| formula | space group | method | calculated bandgap [eV] | experiment |
|---|---|---|---|---|
| potassium uranium tin sulfide K₂U₃SnS₈ | R3m, No. 160 | HSE06 hybrid DFT | 2.19 | - |
| strontium niobium oxide SrNb₄O₆ | P4/mmm, No. 123 | HSE06 hybrid DFT | 0.00 | - |
| thoreaulite (Ta₂SnO₆) | - | GW (G₀W₀@r2SCAN) | 3.76 | - |
| copper silicide Cu₃Si | Pmm2, No. 25 | r2SCAN meta-GGA | 0.00 | - |
| HfTe4Cl6 | P-1 | HSE06 hybrid DFT | 1.43 | - |
| Pa3N4Se | P4/mmm | HSE06 hybrid DFT | 0.00 | - |
| Na₆RbSbO₆ | R3̄m, No. 166 | HSE06 hybrid DFT | 3.49 | - |
| barium manganese scandium oxide Ba₃Mn₂ScO₉ | P6₃/mmc, No. 194 | r2SCAN+U | 0.00 | - |
| alpha-PtO₂ | P3̄m1, No. 164 | GW (G₀W₀@r2SCAN) | 2.75 | PtO2 (P-3m1): band gap 1.8 eV (nanostructure, quoted from Jin et al.) |
| Ba₃Te₄O₁₁ | P1̄, No. 2 | HSE06 hybrid DFT | 4.45 | - |
| columbite-type V₂ZnO₆ | - | GW (G₀W₀@r2SCAN) | 3.43 | V2ZnO6 (C2/m): band gap 2.09 eV (powder, diffuse reflectance) |
| Al₂CaSr₅O₈F₂ | Fmm2, No. 42 | HSE06 hybrid DFT | 6.00 | - |
| Rb2TlVOF5 | I4mm | HSE06 hybrid DFT | 4.21 | - |
| barium calcium cobalt nitride BaCa₄Co₂N₄ | P4/ncc, No. 130 | HSE06 hybrid DFT | 1.74 | - |
| Ag-Zn-Ga compound AgZn₂Ga₃ | Fddd, No. 70 | r2SCAN meta-GGA | 0.00 | - |
| strontium lanthanum iron oxide SrLa₂Fe₃O₉ | P2₁/c, No. 14 | HSE06 hybrid DFT | 0.00 | - |
| titanium vanadium oxide TiVO₄ | Pmn2₁, No. 31 | HSE06 hybrid DFT | 2.48 | - |
| NaLiB4O7 | Fdd2 | HSE06 hybrid DFT | 7.87 | - |
| lanthanum manganese tin selenide La₂MnSnSe₅ | Cmc2₁, No. 36 | HSE06 hybrid DFT | 0.96 | - |
| Bi₂Sr₃Te₂S₄ | R3̄m, No. 166 | HSE06 hybrid DFT | 1.56 | - |
| Cs3RbK4Cl8 | R-3m | HSE06 hybrid DFT | 6.32 | - |
| Sr-Al-Sn compound Sr₅Al₂Sn₅ | C2/m, No. 12 | r2SCAN meta-GGA | 0.00 | - |
| barium magnesium zirconium selenide Ba₂MgZrSe₅ | Cmc2₁, No. 36 | HSE06 hybrid DFT | 1.48 | - |
| Cu2CdO4 | I41/amd | r2SCAN meta-GGA | 0.80 | - |